* MgZnW2O8 (P2), N substituting for O (site 4 of 4), 1 in 16: PBE a 4.740 Å, lattice parameter b 5.806 Å, unit-cell edge length c 4.992 Å, mean distance between the dopant and the closest atom 1.866 Å, change in cell volume per atom 0.927 %
* beta-WB (Cmcm, no. 63), (001) slab, 9.3 Å thick layer: r2SCAN calculated bandgap 0.0 eV; vs experimental value: bulk WB (β, orthorhombic Bf CrB-type, Cmcm): band gap 0 eV (metallic, no gap)
* Sn₂Zr₃Ca₃C₂ (P4̄m2, no. 115), neutral zirconium vacancy defect (site 1 of 2), 30-atom supercell, referenced to the pure elements: PBE (remark: doubtful: it includes the strain energy of another functional's geometry) defect formation enthalpy ΔHf 1.4 eV
* In₂TeSe (P6₃mc, no. 186), lead incorporated on the indium sublattice (next to 1 In and 3 Te), on 1 of 16 sublattice sites: HSE06 (remark: doubtful) total spin moment ms of the cell 0.000 μ_B, largest local spin magnetic moment μ_spin 0.000 μ_B
* Al₄PSbAs₂ (I4̄, no. 82), neutral arsenic vacancy defect (site 1 of 2), 32-atom supercell, referenced to the pure elements: PBEsol defect formation enthalpy ΔHf 3.6 eV
* Pt3Au (Pm-3m): PBE DOS within ~0.4 eV of EF 1.040 states/eV per atom
* Ag₄Br₃Cl (Pm3̄m, no. 221): r2SCAN calculated largest Eg near the Fermi energy 1.212 eV, calculated energy gap between occupied and unoccupied states 1.212 eV
* ReCs₂Cl₆ (Fm3̄m, no. 225): PBEsol a 10.21 Å; vs experimental value: a = 10.255 Å (diffraction)
* NaNO₂ (Imm2, no. 44), carbon incorporated on the oxygen sublattice, on 1 of 16 sublattice sites: SevenNet-0 (machine-learned potential) ΔE_sub 2.8 eV
* NiPdGe₂ (Pmc2₁, no. 26), (010) slab, 11.9 Å thick layer: LDA E_vac − EF 4.6 eV
* Zr₂TiHfO₈ (P1̄, no. 2): LAK directionally averaged hole effective mass (harmonic mean) 2.159 m_e
* SnPbP₂ (P3m1, no. 156): r2SCAN+D3(BJ) a 3.991 Å, unit-cell edge length c 8.856 Å, theoretical density 5.273 g/cm^3, mean distance to the closest neighbouring atom 2.553 Å, average bond length from Sn to its 4 closest atoms 2.538 Å